DFT results

Crystal, Symmetry, measured, Theory, Result
Zn3In2F8, C2/m, -, r2SCAN, theoretical smallest valence-to-conduction band separation at the same k-point 3.38 eV
Mg4Te3Se, P-4m2, -, HSE06, theoretical smallest valence-to-conduction band separation at the same k-point 3.03 eV; theoretical band gap in the presence of spin-orbit coupling 2.75 eV; mass per unit volume 3.65 g/cm^3; energy above the lowest-energy combination of other phases 15 meV per atom
BiZrO4, P-1, -, HSE06, theoretical smallest valence-to-conduction band separation at the same k-point 2.26 eV; theoretical band gap in the presence of spin-orbit coupling 2.26 eV
strontium thiogallate, Cccm, "SrGa2S4 (orthorhombic, Fddd): band gap = 4.4 eV", HSE06, theoretical smallest valence-to-conduction band separation at the same k-point 3.94 eV; theoretical band gap in the presence of spin-orbit coupling 3.86 eV
TlLaF4, Pnma, -, HSE06, theoretical smallest valence-to-conduction band separation at the same k-point 4.91 eV; mass per unit volume 6.69 g/cm^3; energy above the lowest-energy combination of other phases -4 meV per atom
baddeleyite-type niobium oxynitride, -, NbON (P21/c): band gap = 2.1 eV (film), r2SCAN, theoretical smallest valence-to-conduction band separation at the same k-point 2.12 eV
Ba3In2O5Te, P4/mmm, -, r2SCAN, theoretical smallest valence-to-conduction band separation at the same k-point 0.23 eV
NiTi2(PO4)3, R-3c, -, r²SCAN+U, theoretical smallest valence-to-conduction band separation at the same k-point 0.27 eV
LuAuO2, P6_3/mmc, -, HSE06, theoretical smallest valence-to-conduction band separation at the same k-point 3.55 eV
FeSi-type RuGe, -, "band gap = 0.15 eV (B20 cubic, ceramic, electrical resistivity)", HSE06, theoretical smallest valence-to-conduction band separation at the same k-point 0.70 eV; theoretical band gap in the presence of spin-orbit coupling 0.52 eV
magnesium metavanadate, P-1, -, HSE06, theoretical smallest valence-to-conduction band separation at the same k-point 4.03 eV
K2AgVSe4, Fddd, -, HSE06, theoretical smallest valence-to-conduction band separation at the same k-point 2.02 eV
Gd3SbO3, C2/m, -, HSE06, theoretical smallest valence-to-conduction band separation at the same k-point 1.21 eV
Sn2Sb2Te4S, P-3m1, -, HSE06, theoretical smallest valence-to-conduction band separation at the same k-point 0.34 eV
chalcopyrite CdGeP2, I-42d, "band gap = 1.8 eV, density = 4.48 g/cm³ (chalcopyrite)", HSE06, theoretical smallest valence-to-conduction band separation at the same k-point 1.68 eV; mass per unit volume 4.56 g/cm^3; energy above the lowest-energy combination of other phases -13 meV per atom
CuCdAlTe3, C222, -, HSE06, theoretical smallest valence-to-conduction band separation at the same k-point 1.73 eV; mass per unit volume 5.40 g/cm^3; energy above the lowest-energy combination of other phases 17 meV per atom
rock-salt MgSe, Fm-3m, "MgSe (zinc blende, F-43m): band gap = 4.05 eV (300 K)", HSE06, theoretical smallest valence-to-conduction band separation at the same k-point 3.52 eV
Rb2KAlF6, Fm-3m, -, HSE06, theoretical smallest valence-to-conduction band separation at the same k-point 8.91 eV
CrSiS3, R-3, -, HSE06, theoretical smallest valence-to-conduction band separation at the same k-point 2.52 eV
In2SnSe4, C2/m, -, HSE06, theoretical smallest valence-to-conduction band separation at the same k-point 0.83 eV; theoretical band gap in the presence of spin-orbit coupling 0.12 eV
Ruddlesden-Popper Sr3Fe2O6, -, -, r²SCAN+U, theoretical smallest valence-to-conduction band separation at the same k-point 2.47 eV
MgBeSn2Sb4, I-4, -, r²SCAN+rVV10, theoretical smallest valence-to-conduction band separation at the same k-point 0.57 eV
Zr3O3N2, Cmcm, -, HSE06, theoretical smallest valence-to-conduction band separation at the same k-point 4.24 eV; theoretical band gap in the presence of spin-orbit coupling 4.11 eV; mass per unit volume 5.11 g/cm^3; energy above the lowest-energy combination of other phases -12 meV per atom
Li3Ba2NbN4, C2/c, -, r²SCANh, theoretical smallest valence-to-conduction band separation at the same k-point 3.57 eV; theoretical band gap in the presence of spin-orbit coupling 3.45 eV; mass per unit volume 4.81 g/cm^3; energy above the lowest-energy combination of other phases 3 meV per atom
Ca3Cu2O5, Immm, -, r2SCAN, theoretical smallest valence-to-conduction band separation at the same k-point 1.30 eV
Zn3Te2Se, Cc, -, HSE06, theoretical smallest valence-to-conduction band separation at the same k-point 2.23 eV
SrCaGa4O8, Imm2, -, HSE06, theoretical smallest valence-to-conduction band separation at the same k-point 4.76 eV
Sr3Ga3SbSi2O14, P321, -, HSE06, theoretical smallest valence-to-conduction band separation at the same k-point 5.65 eV; mass per unit volume 4.78 g/cm^3; energy above the lowest-energy combination of other phases -30 meV per atom
α-Na2PtO3, -, -, HSE06, theoretical smallest valence-to-conduction band separation at the same k-point 3.32 eV
Ni3O(OH)4, Pnma, -, r²SCANh, theoretical smallest valence-to-conduction band separation at the same k-point 2.50 eV; mass per unit volume 3.98 g/cm^3; energy above the lowest-energy combination of other phases 42 meV per atom
Ag2ZnSnTeS3, P1, -, HSE06, theoretical smallest valence-to-conduction band separation at the same k-point 1.45 eV; mass per unit volume 5.11 g/cm^3; energy above the lowest-energy combination of other phases 33 meV per atom
CsYHgSe3, Cmcm, "band gap = 2.54 eV (orthorhombic, single crystal, (001) face, measured on (001) crystal face), density = 5.954 g/cm³ (orthorhombic, single crystal, 153 K, calculated from X-ray cell)", HSE06, theoretical smallest valence-to-conduction band separation at the same k-point 2.33 eV; mass per unit volume 5.66 g/cm^3; energy above the lowest-energy combination of other phases -11 meV per atom